crystal & functional & bulk modulus [GPa] & expt. \\
\hline
magnesite (magnesium carbonate) & r²SCAN, Reuss's bound at 300 K & 106 & bulk modulus = 117 GPa (magnesite, single crystal, high-pressure single-crystal XRD) \\